Calculated properties

AlScLa2O6 in #187 / r2SCAN meta-GGA / calculated lowest direct bandgap: 1.985 eV
Ga2SrS2Se2 in #66 / SG4 / calculated lowest direct bandgap: 2.237 eV
Zn2Cd3MgSe6 in #156, ε_biax = +0.8% in the (11-20) plane / HSE06 hybrid DFT / calculated lowest direct bandgap: 1.738 eV / E(ε) − E(0): 0.897 meV/atom / average in-plane normal stress (+ tensile, − compressive): 0.677 GPa
BiAgBaS3 in #11 / PBEsol+D3(BJ) / calculated lowest direct bandgap: 1.031 eV
CaCs2H2F2 in #139, under 1 GPa pressure / PBE0+SOC / calculated lowest direct bandgap: 5.293 eV
CaPbS2 in C2/m / r2SCAN meta-GGA / calculated lowest direct bandgap: 2.374 eV
PbS in #160 / DFT (PBEsol) / calculated lowest direct bandgap: 1.668 eV; vs measured: PbS (rocksalt, Fm-3m): smallest direct gap = 0.41 eV (300 K)
IBrCl2 in #2 / DFT-LDA / calculated lowest direct bandgap: 1.123 eV
SiGe in #44, -2.4% (001) biaxial strain, out-of-plane dimension fixed / evGW0@r²SCAN / calculated lowest direct bandgap: 0.919 eV
GaInSe2I2 in #8 / rVV10 / calculated lowest direct bandgap: 0.706 eV
ZnCd5SeS3Te2 in #8, ε_biax = -2% in the (010) plane / r2SCAN meta-GGA / calculated lowest direct bandgap: 1.115 eV
GaCs2AgF6 in #164, lattice parameters set to AgTl2GaF6 values / HSE06 hybrid DFT / calculated lowest direct bandgap: 5.365 eV
HgZnSSe in R3m, -1.5% biaxial strain in the (0001) plane, other dimensions held / r²SCANh / calculated lowest direct bandgap: 0.675 eV / E(ε) − E(0): 4.738 meV/atom / average in-plane normal stress (+ tensile, − compressive): -2.152 GPa
Al2GaScInN5 in #8 / GW (G₀W₀@r²SCAN) / calculated lowest direct bandgap: 3.363 eV
Sc2O2Se in #164, lattice parameters set to Sc2O2S values / DFT (PBEsol) / calculated lowest direct bandgap: 2.118 eV
Zn3CdS3Se in #160, shear strain of +3% between the [0001] and [11-20] directions / optB86b-vdW / calculated lowest direct bandgap: 1.156 eV
Hg3Cd3Se2Te4 in #8, under uniaxial strain of +2.4% in the [010] direction / HSE06 hybrid DFT / calculated lowest direct bandgap: 0.616 eV
Al2NP in Pmn21, +1% biaxial strain in the (001) plane / r²SCANh / calculated lowest direct bandgap: 1.194 eV
ZrPbP2O8 in #164 / HSE06 hybrid DFT / calculated lowest direct bandgap: 5.832 eV
MoMgN2 in #186 / HSE06 hybrid DFT / calculated lowest direct bandgap: 2.097 eV / orientationally averaged effective hole mass (harmonic average): 0.643 m0
Pt2Ti2GeSi in #160 / B3LYP / calculated lowest direct bandgap: 2.358 eV
Ga4S4TeSe in #44 / DFT-LDA / calculated lowest direct bandgap: 2.019 eV
Hg2Mg2S3Se in #160, ε_biax = -3% in the (11-20) plane / HISS / calculated lowest direct bandgap: 1.450 eV / E(ε) − E(0): 12.69 meV/atom / average in-plane normal stress (+ tensile, − compressive): -2.703 GPa
BSe in #166, ε_biax = -1% in the (0001) plane / HSE06+D3(BJ) / calculated lowest direct bandgap: 4.056 eV
HgLi4Sb2 in #166 / DD-r²SCANH / calculated lowest direct bandgap: 1.699 eV
NbSrNO2 in #46 / sX-LDA / calculated lowest direct bandgap: 1.088 eV; vs measured: NbSrNO2 (alloy, I4/mcm): band gap = 1.9 eV (optical absorption edge)
LiZnN in F-43m, +0.5% uniaxial strain along [111] / HSE06@PBE / calculated lowest direct bandgap: 1.904 eV; vs measured: unstrained LiZnN (F-43m): band gap = 1.91 eV (at an unstated temperature)
CBrN in #59 / r²SCAN+rVV10 (remark: doubtful: it relaxed to a cell whose proportions differ from the given one's by over 8%) / calculated lowest direct bandgap: 5.351 eV
PbSrTeO6 in #149, shear strain of +4.5% between the [0001] and [11-20] directions / HLE17 / calculated lowest direct bandgap: 2.379 eV
RhTiLiGe in #216 / WC+SOC / calculated lowest direct bandgap: 1.561 eV
ScInW2O8 in P-3m1, at 4 GPa / WC / calculated lowest direct bandgap: 2.691 eV
Al2TeSe4 in #87, under 0.5 GPa pressure / HSE06 hybrid DFT / calculated lowest direct bandgap: 2.622 eV